Simulation summary

According to PET-OMat-S (machine-learned potential), CaCuIn2 (Cmcm) (at 0.5 GPa) has a frequency of the lowest Γ-point optical mode (negative values denote imaginary frequencies) of 64.94 cm^-1.
According to rSCAN, Pb3SeTe2 (Immm) has a calculated bandgap of 0.82 eV.
According to MS-B86bl, B2HfPbS6 (R-3) has a calculated bandgap of 1.65 eV.
According to MGGAC, ordered CdS0.8Se0.2 (R3m) (at 4 GPa) has a calculated lowest direct bandgap of 1.904 eV.
At the GGA-PBEsol level, the Cs-Sr-Cd-Bi compound Cs2SrCdBi2 (P-4m2) shows a bulk modulus B of 17 GPa.
At the HSE level, ordered W1.5Mo0.5Ru (Cmmm) (in the Nb3MoRu2 lattice) shows a N(E) within ~0.2 eV of EF of 0.639 states/eV per atom.
At the SevenNet-0 (machine-learned potential) level, Hf2TiN2 (hafnium titanium nitride) (C2/m) shows a cell volume per atom of 13.0 A^3/atom.
At the HSE level, ordered MgScMo0.5W0.5O4 (C2/m) (remark: not the ground state; doubtful) shows a directional harmonic mean hole mass ⟨1/mh*⟩⁻¹ of 1.643 m_0.
According to HSE, B2 InRh (-3% equibiaxial strain in (001), other strain components zero) has a calculated bandgap of 0.00 eV.
According to MACE-MPA-0+D3(BJ) (machine-learned potential), Sr2LaNbO6 (strontium lanthanum niobium oxide) (R-3) has a frequency of the lowest Γ-point optical mode (negative values denote imaginary frequencies) of 61.20 cm^-1.
At the PET-OMAD-S (machine-learned potential) level, thortveitite (O7Sc2Si2) (C2/m) shows a bulk modulus B of 164 GPa.
According to r2SCAN+rVV10, TiNbVW (F-43m) (-1.5% biaxial strain in the (001) plane) has a cell volume per atom of 15.6 A^3/atom.
At the r²SCAN level, ZrNbRuC (zirconium niobium ruthenium carbide) (P-6m2) shows a cell volume per atom of 14.6 A^3/atom.
According to optB88-vdW, Cd3S2Te4Zn3 (P3m1) ([1-100], [0001] shear strain component = +2.25%) (remark: doubtful: the gap is so narrow that the bands may be crossed or inverted) has a calculated bandgap of 0.02 eV.
According to HSE, the Y-Pt-Pd-Ga compound Y2Pt3PdGa2 (P3m1) has a calculated bandgap of 0.00 eV.
According to GFN1-xTB (tight binding), B20 CoSi has a frequency of the lowest Γ-point optical mode (negative values denote imaginary frequencies) of 166.8 cm^-1.
At the GGA-PBEsol level, the Zr-Au-Cu compound ZrAuCu4 (F-43m) shows a frequency of the lowest Γ-point optical mode (negative values denote imaginary frequencies) of 108.1 cm^-1.
At the GGA-PBEsol level, ordered In0.4Ga0.4Al0.2Sb (I-4m2) shows a bulk modulus B of 48 GPa.
According to MACE-MPA-0 (machine-learned potential), CaMgSn2O6 (calcium magnesium tin oxide) (R3) has a Hill shear modulus of 63.01 GPa, an E_VRH of 162.6 GPa, a highest Gamma-point phonon wavenumber of the calculated cell of 609.0 cm^-1, a mixing enthalpy with respect to R-3 CaSnO3 and R-3 MgSnO3 of 15.09 meV/atom, a νH of 0.290 and a polycrystalline P-wave velocity of 6.394 km s⁻¹.
At the HSE06+D3(BJ) level, 1T-HfS2 (P-3m1) (at 1.5 GPa) shows a calculated lowest direct bandgap of 2.699 eV.
At the B1WC level, Sr2TaNbO7 (strontium tantalum niobium oxide) (Cm) (-3% isotropic strain within the (001) plane) shows a calculated lowest direct bandgap of 5.786 eV.
At the PET-OMat-S (machine-learned potential) level, C3Si2Zr (Imm2) shows a bulk modulus B of 176 GPa.
According to r2SCAN+D3(BJ)-ATM, TaTi2Mo3Al2 (C2) has a cell volume per atom of 15.7 A^3/atom.
At the HSE03 level, LaCuAuAg (R3m) shows a calculated bandgap of 0.00 eV.
According to PET-OMAD-S (machine-learned potential), Ta2PdSb3 (tantalum palladium antimonide) (P-4m2) has a cell volume per atom of 19.8 A^3/atom.
According to rev-vdW-DF2, ordered Hf0.5Ti0.5Rh3 (P4/mmm) has a N(E) within ~0.2 eV of EF of 0.913 states/eV per atom.
According to r2SCAN+D3(BJ), LaGaSeS (Pm) has a cell volume per atom of 23.5 A^3/atom.
At the GW (G0W0 from PBE) level, ordered Mg0.5Zn0.5O (P-6m2) (at 1.5 GPa) shows a calculated lowest direct bandgap of 3.833 eV. In experiments on Mg0.5Zn0.5O (alloy, P63mc), the band gap is 4.5 eV (film).
According to r2SCAN+rVV10, S2Se2SnTi (P3m1) (at 8 GPa) has a frequency of the lowest Γ-point optical mode (negative values denote imaginary frequencies) of 29.61 cm^-1.
At the GGA-PBEsol level, Cu3Ge (copper germanide) (P4/mmm) (in the Pd3Ge lattice) shows a N(E) within ~0.4 eV of EF of 0.358 states/eV per atom.
According to HSE, Ta7Ir (I4/mmm) has an E_f of -0.28 eV/atom.
At the mTASK level, AlAsB2P2 (Imm2) (+1% isotropic strain within the (100) plane) shows a calculated lowest direct bandgap of 0.782 eV.